Simulation summary

r2SCAN+D3(BJ) predicts that rhombohedral strontium sodium fluoride (SrNa₆F₈) (R3̄) (in the SrAg₆F₈ lattice) has a calculated E_g of 6.02 eV. DFT (LDA) gives orthorhombic intermetallic NbPd₂Zn (Fmmm) (in the VPd₂Zn lattice) a density of electronic states g(E) within roughly 0.4 eV on either side of the Fermi level of 0.775 states/eV per atom. PBEsol+U gives AgZnPO4 (I-4) (-1.6% biaxial strain in the (001) plane) a strain energy per atom of 1.166 meV per atom and an avg. in-plane stress (+ = tension) of -0.814 GPa. PBEsol+SOC predicts that monoclinic barium silver gold fluoride (BaAgAuF₆) (C2) has a calculated E_g of 0.54 eV. In the lab, MgTe (P63mc) shows a volume of 33.00 Å³/atom (diffraction). rev-vdW-DF2 gives NiAs-type MgTe (P63/mmc) a mean atomic volume of 26.6 Å³ per atom. HISS gives RuCo2Ga (Fm-3m) (on the lattice of FeCo2Ga) a lowest zone-center optical phonon frequency (negative if imaginary) of 141.3 1/cm. mBEEF gives ScTiW4 (F-43m) a density of electronic states g(E) within roughly 0.2 eV on either side of the Fermi level of 0.690 states/eV per atom. DFT-HSE06 predicts that AgCuCdSiS4 (I-4) has a CBM effective mass of 0.22 m0. PET-OMat-S (machine-learned potential) predicts that ScAlGe (I4/mmm) has a VRH shear modulus G of 46.14 GPa, an E_VRH of 117.1 GPa, an elastic tensor component C11 of 141.8 GPa, an elastic tensor component C12 of 70.49 GPa, an elastic tensor component C13 of 36.93 GPa and an elastic tensor component C33 of 187.3 GPa. DFT-HSE06 gives tetragonal barium hafnium oxide (Ba₄Hf₃O₁₀) (I4/mmm) (shear strain of +0.75% between the [100] and [001] directions) (remark: without LO-TO splitting) a top zone-centre optical mode of 714 1/cm. HISS predicts that orthorhombic intermetallic PdCu₅ (Cmmm) has a calculated E_g of 0.00 eV. PBEsol+DMFT gives tetragonal intermetallic CoPd₃Ni₄ (P4/mmm) a calculated E_g of 0.00 eV. DFT-r2SCAN gives tetragonal Ag₂HgSiSe₄ (I4̄2m) (remark: without LO-TO splitting) a top zone-centre optical mode of 404 1/cm. DFT-PBEsol gives tetragonal intermetallic WRh₂Al (P4/mmm) an elastic tensor component C13 of 189.6 GPa, an elastic tensor component C33 of 376.5 GPa, an elastic tensor component C44 of 178.7 GPa, a VRH Poisson's ratio of 0.262, a longitudinal acoustic velocity (polycrystalline average) of 6.064 km/s and a shear sound speed (polycrystalline) of 3.444 km/s. DFT-PBEsol predicts that hexagonal AgCuS (silver copper sulfide) (P6₃/mmc) has a density of electronic states g(E) within roughly 0.2 eV on either side of the Fermi level of 0.043 states/eV per atom. r2SCAN+SOC predicts that tetragonal intermetallic BaMg₂AgIn (I4mm) has a ΔH_f of -0.29 eV/atom. DFT (LDA) predicts that tetragonal calcium rhodium silicide (CaRhSi₅) (P4/mmm) has a density of electronic states g(E) within roughly 0.2 eV on either side of the Fermi level of 0.332 states/eV per atom. DFT-r2SCAN predicts that trigonal Al₃As₂Sb (P3m1) (remark: without LO-TO splitting) has a top zone-centre optical mode of 382 1/cm. SevenNet-0 (machine-learned potential) predicts that orthorhombic barium lead fluoride (BaPb₂F₆) (Immm) has a mean atomic volume of 18.8 Å³ per atom. MS-PBEl predicts that trigonal chromium cadmium indium fluoride (CrCdInF₆) (P312) (in the MoCdInF₆ lattice) has a net magnetic moment μ of 0.33 μB per atom. DFT-r2SCAN gives CaSnO3 (R-3) (-1% biaxial strain in the (0001) plane) a lowest zone-center optical phonon frequency (negative if imaginary) of 158.4 1/cm, an average high-frequency dielectric constant of 3.554, a n_∞ (orientational average) of 1.885 and a birefringence (n_e − n_o) of -0.071. DFT-PBEsol predicts that rhombohedral Cs₃Ga₃SbAs₂H₃ (R3) has a calculated E_g of 0.83 eV. DFT-HSE06 gives rhombohedral calcium rhodium arsenide (Ca₂Rh₃As) (R3̄m) an elastic tensor component C33 of 221.6 GPa, an elastic tensor component C44 of 35.98 GPa, a VRH Poisson's ratio of 0.320, a longitudinal acoustic velocity (polycrystalline average) of 5.149 km/s, a shear sound speed (polycrystalline) of 2.651 km/s and a Debye temperature from elastic wave velocities of 340.9 K. DFT-PBEsol gives trigonal ruthenium cobalt lead oxide (RuCoPbO₆) (P312) (at 6 GPa) a density of electronic states g(E) within roughly 0.2 eV on either side of the Fermi level of 0.446 states/eV per atom, a spin polarization ratio near the Fermi energy of 29.36 % and a maximum local spin moment of 0.529 μB.